First-principles data

- BaBi₂ZrO₆ (R3, rhombohedral): r2SCAN formation energy per atom -2.4 eV atom⁻¹
- Sc3Hf2TaIr6 (Cmmm): r²SCAN+rVV10 formation energy per atom -1.0 eV atom⁻¹
- Ba3Ge4 (Immm), at 6 GPa: PBEsol atomic volume 26 Å3/atom [experiment: Ba3Ge4 (Cmmm) at ambient pressure: volume 31.12 Å³/atom (diffraction)]
- C₆H₈Cl₆Cu₂N₄ (P1̄, triclinic), -0.8% isotropic strain within the (001) plane: r²SCAN+D3(BJ) (remark: not the ground state) theoretical band gap Eg 0.8 eV
- Ti₇Mn₂ (C2/m, monoclinic), +1.6% isotropic strain within the (001) plane: SevenNet-l3i5 (machine-learned potential) elastic strain energy 3.448 meV per atom, half-trace of the in-plane stress tensor (compression negative) 2.204 GPa
- B2 MnRh, 120° spin spiral: LDA density of states N(E) averaged over approximately EF ± 0.4 eV 1.025 states/eV per atom, maximum atom-resolved spin moment 3.297 μ_B, relative total energy (ferromagnetic start = 0) -9.235 meV per Mn atom [experiment: MnRh (tetragonal CuAu (L1_0) type, P4/mmm): ordered moment 2.3 μB (for Mn, 77 K, neutron diffraction)]
- MoCoPt₂ (Pmm2, orthorhombic), parallel spins: PBEsol unit-cell parameter a 2.691 Å, b 4.359 Å, c-axis lattice parameter 4.774 Å, mass per unit volume 16.16 g/cc, mean nearest-neighbor separation 2.664 Å
- Ba2HfSe4 (P21/m), +3.38% shear strain between [100] and [010]: HSE06 mean nearest-neighbor separation 2.712 Å, shortest bond length from Ba to its first coordination sphere 3.284 Å, largest Ba–ligand distance in the first coordination shell 3.955 Å
- Sr₂CN₂Cl₂ (P3̄m1, trigonal): HSE06 mass per unit volume 2.766 g/cc, mean nearest-neighbor separation 2.116 Å, unit-cell parameter a 4.186 Å, mean bond length between the Cl site and its 10 nearest neighbours 3.620 Å
- Li₅Fe₂Cr₅O₁₂ (C2, monoclinic): PBE+U atomic volume 9 Å3/atom
- Rh₇Al (Fm3̄m, cubic), -0.75% isotropic strain within the (001) plane: BEEF-vdW density of states N(E) averaged over approximately EF ± 0.2 eV 1.075 states/eV per atom, elastic strain energy 1.938 meV per atom, half-trace of the in-plane stress tensor (compression negative) -2.704 GPa
- Pd₆Si (P4/mmm, tetragonal): M06-SX density of states N(E) averaged over approximately EF ± 0.2 eV 0.210 states/eV per atom
- ReSTe (F4̄3m, cubic), +3% biaxial strain in (111), no Poisson relaxation: r2SCAN (remark: doubtful) elastic strain energy 21.43 meV per atom
- GdY3Sc4O12 (Pm): HSE06 electron effective mass 1.86 m0
- ZrMoWO₈ (Cm, monoclinic), -1.5% strain applied along the [010] axis: SevenNet-0 (machine-learned potential) atomic volume 18 Å3/atom
- hexagonal lithium antimonide (P6₃/mmc, hexagonal), +2.4% isotropic strain within the (0001) plane: PET-MAD-S 1.6 (machine-learned potential) elastic strain energy 5.942 meV per atom, half-trace of the in-plane stress tensor (compression negative) 1.909 GPa
- PbSn₂Te₃ (Immm, orthorhombic): r²SCAN+rVV10 atomic volume 33 Å3/atom
- Mg2C3 (Pnnm), -2% biaxial strain in the (001) plane: LMBJ theoretical smallest valence-to-conduction band gap at the same k-point 3.559 eV
- cadmium selenide (CdSe) (Fm3̄m, cubic): RPA@r²SCAN E − E(NiAs-type) -21.96 meV per atom
- TaMnIr₂ (Pmmm, orthorhombic), under 2 GPa: PBEsol (remark: not the ground state) density of states N(E) averaged over approximately EF ± 0.4 eV 0.819 states/eV per atom, maximum atom-resolved spin moment 1.989 μ_B
- Mg₃Pt₂Ga₄ (C2/m, monoclinic): BEEF-vdW atomic volume 18 Å3/atom
- TaNiB (Cmcm, orthorhombic), under 4 GPa: r2SCAN density of states N(E) averaged over approximately EF ± 0.2 eV 0.320 states/eV per atom
- Cd₃HgTe₄ (Fmm2, orthorhombic): HSE06 unit-cell parameter a 9.279 Å, b 9.281 Å, c-axis lattice parameter 13.13 Å, mass per unit volume 6.156 g/cc, mean nearest-neighbor separation 2.842 Å
- HfZrSiO6 (P3m1): r²SCAN+rVV10 (remark: doubtful) hole effective mass (harmonic mean over directions) 1.410 m0
- C₄Cl₄S₃ (P1̄, triclinic), under 1 GPa: EV93 theoretical smallest valence-to-conduction band gap at the same k-point 2.153 eV
- Ni3AgCuGa3 (Pmm2): SevenNet-0 (machine-learned potential) atomic volume 13 Å3/atom
- Ga₄AlSb₅ (Cm, monoclinic), -0.8% isotropic strain within the (112̄0) plane: r2SCAN largest Ga–ligand distance in the first coordination shell 2.656 Å, εzz (z normal to the (112̄0) plane) 0.458 %
- Zr₈Rh₂FeNi (P42₁2, tetragonal), -2.25% isotropic strain within the (001) plane: PBEsol density of states N(E) averaged over approximately EF ± 0.4 eV 1.122 states/eV per atom, elastic strain energy 13.95 meV per atom, half-trace of the in-plane stress tensor (compression negative) -5.767 GPa
- Pb6S2SeTe3 (C2/m), +1.5% biaxial strain in the (001) plane, other dimensions held: SevenNet-0 (machine-learned potential) elastic strain energy 3.882 meV per atom, half-trace of the in-plane stress tensor (compression negative) 1.290 GPa
- YHCl₂ (P6₃/mmc, hexagonal), +1% strain applied along the [11̄00] axis: PET-MAD-S 1.6+D3(BJ) (machine-learned potential) elastic strain energy 0.719 meV per atom, uniaxial tensile stress (negative in compression) 1.141 GPa
- FeIr₆Cu (P4/mmm, tetragonal): PET-OMat-S (machine-learned potential) lowest zone-center optical phonon frequency (negative if imaginary) 84.81 1/cm
- β-tungsten trioxide (Pbcn, orthorhombic), -1% isotropic strain within the (001) plane: PBEsol elastic strain energy 0.839 meV per atom, half-trace of the in-plane stress tensor (compression negative) -1.012 GPa